Calculated properties

Task: estimate the r2SCAN result for hexagonal Fe3Ge (parallel magnetic moments).
Answer: density of states within about 0.4 eV of the Fermi level 0.573 states/eV per atom, spin polarisation near the Fermi level -28.48 % and largest spin moment on one atom 2.691 μB
As measured, Fe3Ge (hexagonal kagome, Mn3Sn type, P63/mmc) has an ordered moment of 2 μB (for Fe).

Task: estimate the mBEEF result for ordered Zr0.5Ti0.5N (space group Cm).
Answer: density of states within about 0.4 eV of the Fermi level 0.393 states/eV per atom

Q: What does HSEsol give for Co2PdPtNi5 (space group P-1) (P-1 atomic arrangement with 0% mixed pairs) (remark: doubtful: the cells may be in different spin or electronic states, so their differences needn't come from the stated change)?
A: The density of states within about 0.4 eV of the Fermi level is 0.316 states/eV per atom, the spin polarisation near the Fermi level is -37.97 % and the largest spin moment on one atom is 2.277 μB.

Q: What does r2SCAN give for Sr4In3AuN4 (space group I4mm) (-0.75% isotropic strain within the (001) plane)?
A: The density of states within about 0.4 eV of the Fermi level is 0.326 states/eV per atom, the energy relative to the unstrained cell is 1.045 meV/atom and the mean in-plane stress, positive in tension is -1.002 GPa.

Q: What does mBEEF give for ordered Ta0.25Nb1.75N (space group P3m1)?
A: The density of states within about 0.4 eV of the Fermi level is 0.434 states/eV per atom.

Task: estimate the r2SCAN-L result for BaV5O8 (space group P4/m) (on the lattice of BaNb5O8).
Answer: density of states within about 0.4 eV of the Fermi level 0.354 states/eV per atom

Task: estimate the LDA result for BaLa5Te8 (space group I-4).
Answer: density of states within about 0.4 eV of the Fermi level 0.780 states/eV per atom

Task: estimate the rMS-RPBEl result for Ge3Sn8C (space group P3m1) (+3% isotropic strain within the (0001) plane).
Answer: density of states within about 0.4 eV of the Fermi level 0.175 states/eV per atom

Task: estimate the TPSS result for LiRuO3 (space group R-3c).
Answer: density of states within about 0.4 eV of the Fermi level 0.614 states/eV per atom

Task: estimate the SOGGA result for Si5Se5S (space group Cm).
Answer: density of states within about 0.4 eV of the Fermi level 0.318 states/eV per atom

Q: What does PBEsol give for Hf6PtSn (space group P-3) (+4.5% biaxial strain in the (0001) plane, other dimensions held)?
A: The density of states within about 0.4 eV of the Fermi level is 0.906 states/eV per atom, the energy relative to the unstrained cell is 68.34 meV/atom and the mean in-plane stress, positive in tension is 11.04 GPa.

Task: estimate the r2SCAN result for KBaMo6Se6 (space group P-6) (keeping the KBaMo6Te6 lattice).
Answer: density of states within about 0.4 eV of the Fermi level 0.310 states/eV per atom

Q: What does PBEsol+SOC give for U2Co3Si (space group P63/mmc) (+3.6% isotropic strain within the (0001) plane)?
A: The density of states within about 0.4 eV of the Fermi level is 1.691 states/eV per atom, the largest spin moment on one atom is 0.466 μB and the largest orbital moment on one atom, in size is 0.324 μB.

Task: estimate the PBEsol result for MgMnCoPt (space group P-42m).
Answer: density of states within about 0.4 eV of the Fermi level 0.813 states/eV per atom, spin polarisation near the Fermi level 19.56 % and largest spin moment on one atom 3.117 μB

Task: estimate the PBEsol result for MoRu12 (space group Im-3) (+0.75% isotropic strain within the (001) plane).
Answer: density of states within about 0.4 eV of the Fermi level 1.117 states/eV per atom, energy relative to the unstrained cell 2.337 meV/atom and mean in-plane stress, positive in tension 4.054 GPa

Q: What does vdW-DF give for Sn2Zr2Se7Te (space group Pm)?
A: The density of states within about 0.4 eV of the Fermi level is 0.291 states/eV per atom.

Q: What does r2SCAN-L give for PbAs (space group C2/m) (-1.5% strain applied along the [001] axis)?
A: The density of states within about 0.4 eV of the Fermi level is 0.197 states/eV per atom.

Task: estimate the r2SCAN result for Ni3P-type Ta3Ge (keeping the Ta3Si lattice).
Answer: density of states within about 0.4 eV of the Fermi level 0.593 states/eV per atom, shear modulus (Hill average) 84.99 GPa, Young's modulus (Hill average) 227.6 GPa, elastic constant C11 325.4 GPa, elastic constant C12 212.3 GPa and elastic constant C13 160.0 GPa

Task: estimate the MS-B86bl result for WAlO4 (space group Immm) (at 5 GPa) (remark: doubtful: the cells may differ in a second way, such as a distortion that only some of them made, so their differences needn't come from the stated change).
Answer: density of states within about 0.4 eV of the Fermi level 0.229 states/eV per atom

Task: estimate the r2SCAN+rVV10 result for HfW4Se5Te5 (space group P3m1).
Answer: density of states within about 0.4 eV of the Fermi level 0.476 states/eV per atom

Task: estimate the PBEsol result for Ti2FeAuCo2Al2 (space group P-4m2) (-0.75% biaxial strain in the (001) plane).
Answer: density of states within about 0.4 eV of the Fermi level 0.538 states/eV per atom, largest spin moment on one atom 0.979 μB, energy relative to the unstrained cell 0.968 meV/atom and mean in-plane stress, positive in tension -1.714 GPa

Task: estimate the mBEEF result for ZrV2Se4Te2 (space group P3m1) (non-spin-polarized).
Answer: density of states within about 0.4 eV of the Fermi level 0.689 states/eV per atom

Task: estimate the TASK result for TiMo3Se6Te2 (space group Imm2) (at 2 GPa).
Answer: density of states within about 0.4 eV of the Fermi level 0.389 states/eV per atom

Task: estimate the MS-PBEl result for Mn4Fe7RhSi4 (space group P-43m).
Answer: density of states within about 0.4 eV of the Fermi level 0.610 states/eV per atom, spin polarisation near the Fermi level 96.73 % and largest spin moment on one atom 2.699 μB

Q: What does r2SCAN+D3(BJ)-ATM give for Sc8HfP6 (space group R-3) (at 1.5 GPa)?
A: The density of states within about 0.4 eV of the Fermi level is 0.435 states/eV per atom.

Task: estimate the PBEsol result for Nb5Ir7 (space group Pmm2) (at 4 GPa) (remark: doubtful: the average over energy may be far from the value at the Fermi level itself, and can even change the other way).
Answer: density of states within about 0.4 eV of the Fermi level 0.796 states/eV per atom

Task: estimate the PBEsol result for NbAg4 (space group C2/m).
Answer: density of states within about 0.4 eV of the Fermi level 0.807 states/eV per atom, shear modulus (Hill average) 37.43 GPa, Young's modulus (Hill average) 103.3 GPa, highest zone-centre vibration of the computed cell 196.2 cm⁻¹, Poisson's ratio (Hill average) 0.379 and longitudinal speed of sound in a polycrystal 4.301 km/s

Task: estimate the r2SCAN result for Cr11Si5 (space group Pm-3m) (remark: doubtful).
Answer: density of states within about 0.4 eV of the Fermi level 0.570 states/eV per atom, spin polarisation near the Fermi level -94.00 %, shear modulus (Hill average) 67.78 GPa, Young's modulus (Hill average) 175.4 GPa, elastic constant C11 213.6 GPa and elastic constant C12 105.7 GPa

Q: What does r2SCAN give for SrWO3 (space group Pm-3m)?
A: The density of states within about 0.4 eV of the Fermi level is 0.335 states/eV per atom.

Task: estimate the r2SCAN+SOC result for Sc2Mo2BC2 (space group P1).
Answer: density of states within about 0.4 eV of the Fermi level 0.449 states/eV per atom

Q: What does LDA give for Ti8Ir3Ag (space group P4/mmm)?
A: The density of states within about 0.4 eV of the Fermi level is 0.558 states/eV per atom.

Q: What does optB88-vdW give for Ti3NbN2 (space group Imma)?
A: The density of states within about 0.4 eV of the Fermi level is 0.534 states/eV per atom.